MnMg6As2 (space group P-62m) was studied in PBEsol, where its lattice constant a equals 7.163 angstrom, its cell parameter along the c axis equals 3.985 angstrom, its crystallographic density D_x equals 3.288 g/cm^3, its mean nearest-neighbour distance equals 2.766 angstrom, its shortest As–X distance (X in the first shell) equals 2.706 angstrom and its longest As–X distance (X = first-shell neighbor) equals 2.955 angstrom.
Within r2SCAN+rVV10, NiOF3 (space group C2/m) (-2.4% uniaxial strain along [010]) is found to have a lattice constant a of 11.92 angstrom, a b of 2.928 angstrom, a cell parameter along the c axis of 7.138 angstrom, a crystallographic density D_x of 3.640 g/cm^3, a mean nearest-neighbour distance of 1.723 angstrom and a shortest F–X distance (X in the first shell) of 1.765 angstrom.
Within PBEsol, FeMnRb2C6N6 (space group Fm-3m) (+1% uniaxial deformation along [111]) is found to have a lattice constant a of 9.894 angstrom, a crystallographic density D_x of 3.003 g/cm^3, a mean nearest-neighbour distance of 1.560 angstrom, a shortest Mn–X distance (X in the first shell) of 1.907 angstrom, a longest Mn–X distance (X = first-shell neighbor) of 1.907 angstrom and an average strain perpendicular to the loading direction of -0.480 %.
Within PBEsol, Zn4Pd3Mn (space group P4/mmm) (biaxially strained by -2% in the (001) plane) is found to have a lattice constant a of 2.992 angstrom, a cell parameter along the c axis of 12.04 angstrom, a crystallographic density D_x of 9.794 g/cm^3, a mean nearest-neighbour distance of 2.590 angstrom, a shortest Mn–X distance (X in the first shell) of 2.567 angstrom and a longest Mn–X distance (X = first-shell neighbor) of 2.992 angstrom.
Within r2SCAN, Ni3Ir8 (space group C2/m) (at 5 GPa) is found to have a lattice constant a of 8.409 angstrom, a b of 3.720 angstrom, a cell parameter along the c axis of 9.576 angstrom, a crystallographic density D_x of 19.64 g/cm^3, a mean nearest-neighbour distance of 2.628 angstrom and a shortest Ir–X distance (X in the first shell) of 2.618 angstrom.
Within r2SCAN, NiVGe (space group P-6m2) is found to have a lattice constant a of 4.008 angstrom, a cell parameter along the c axis of 2.728 angstrom, a crystallographic density D_x of 7.976 g/cm^3, a mean nearest-neighbour distance of 2.438 angstrom, a shortest V–X distance (X in the first shell) of 2.686 angstrom and a longest V–X distance (X = first-shell neighbor) of 2.728 angstrom.
Within r2SCAN, Ni2Zr3HfGe2Si2 (space group Cm) (at 2.5 GPa) is found to have a lattice constant a of 9.788 angstrom, a b of 3.880 angstrom, a cell parameter along the c axis of 9.541 angstrom, a crystallographic density D_x of 8.006 g/cm^3, a mean nearest-neighbour distance of 2.478 angstrom and a shortest Zr–X distance (X in the first shell) of 2.706 angstrom.
CoMn2Ge (space group F-43m) (at 8 GPa) was studied in r2SCAN (remark: doubtful), where its lattice constant a equals 5.689 angstrom, its crystallographic density D_x equals 8.709 g/cm^3, its mean nearest-neighbour distance equals 2.463 angstrom, its shortest Co–X distance (X in the first shell) equals 2.463 angstrom and its longest Co–X distance (X = first-shell neighbor) equals 2.463 angstrom. Experimentally, CoMn2Ge (F-43m) at ambient pressure has a = 5.8 Å (polycrystal, powder XRD).
MnSeO5 (space group C2/c) was studied in r2SCAN, where its lattice constant a equals 6.390 angstrom, its b equals 8.381 angstrom, its cell parameter along the c axis equals 6.850 angstrom, its crystallographic density D_x equals 4.228 g/cm^3, its mean nearest-neighbour distance equals 1.705 angstrom and its conventional-cell β equals 113.6 °.
Within r2SCAN, Nb2Ti3V4 (space group P-3m1) (-1% biaxial strain in the (0001) plane) is found to have a lattice constant a of 4.622 angstrom, a cell parameter along the c axis of 7.534 angstrom, a crystallographic density D_x of 6.353 g/cm^3, a mean nearest-neighbour distance of 2.402 angstrom, a shortest V–X distance (X in the first shell) of 2.216 angstrom and a longest V–X distance (X = first-shell neighbor) of 2.811 angstrom.
ordered Sn0.5Ge0.5 (space group Amm2) was studied in r2SCAN, where its lattice constant a equals 5.544 angstrom, its b equals 10.66 angstrom, its cell parameter along the c axis equals 6.278 angstrom, its crystallographic density D_x equals 6.850 g/cm^3, its mean nearest-neighbour distance equals 2.730 angstrom and its shortest Sn–X distance (X in the first shell) equals 2.760 angstrom.
IrPt5 (space group C2/m) (at 8 GPa) was studied in r2SCAN, where its lattice constant a equals 9.107 angstrom, its b equals 2.754 angstrom, its cell parameter along the c axis equals 7.780 angstrom, its crystallographic density D_x equals 21.96 g/cm^3, its mean nearest-neighbour distance equals 2.720 angstrom and its shortest Pt–X distance (X in the first shell) equals 2.707 angstrom.
Within r2SCAN, WTa2SiC4 (space group P3m1) (biaxially strained by +2.25% in the (0001) plane) is found to have a lattice constant a of 3.327 angstrom, a cell parameter along the c axis of 11.01 angstrom, a crystallographic density D_x of 9.783 g/cm^3, a mean nearest-neighbour distance of 1.991 angstrom, a shortest Si–X distance (X in the first shell) of 1.914 angstrom and a longest Si–X distance (X = first-shell neighbor) of 2.000 angstrom.
Within r2SCAN, Cu4PbGeS4Se2 (space group Cm) is found to have a lattice constant a of 6.683 angstrom, a b of 11.69 angstrom, a cell parameter along the c axis of 6.682 angstrom, a crystallographic density D_x of 5.486 g/cm^3, a mean nearest-neighbour distance of 2.310 angstrom and a conventional-cell β of 108.0 °.
manganese(II) oxide (space group Cm) (at 6 GPa) was studied in r2SCAN, where its lattice constant a equals 5.445 angstrom, its b equals 3.366 angstrom, its cell parameter along the c axis equals 8.295 angstrom, its crystallographic density D_x equals 4.806 g/cm^3, its mean nearest-neighbour distance equals 1.998 angstrom and its shortest O–X distance (X in the first shell) equals 1.994 angstrom. As measured, MnO (Fm-3m) at ambient pressure has a density of 5.44 g/cm³ (given as specific gravity).
Within r2SCAN, FeTa4P (space group P4/mcc) (biaxially strained by +1.2% in the (001) plane) is found to have a lattice constant a of 6.149 angstrom, a cell parameter along the c axis of 5.028 angstrom, a crystallographic density D_x of 14.16 g/cm^3, a mean nearest-neighbour distance of 2.550 angstrom, a shortest Ta–X distance (X in the first shell) of 2.569 angstrom and a longest Ta–X distance (X = first-shell neighbor) of 3.341 angstrom. Experimentally, unstrained FeTa4P (Nb4CoSi type, P4/mcc) has a = 6.101, c = 5.006 Å (X-ray diffraction) and a density of 14.45 g/cm³ (X-ray density, X-ray diffraction).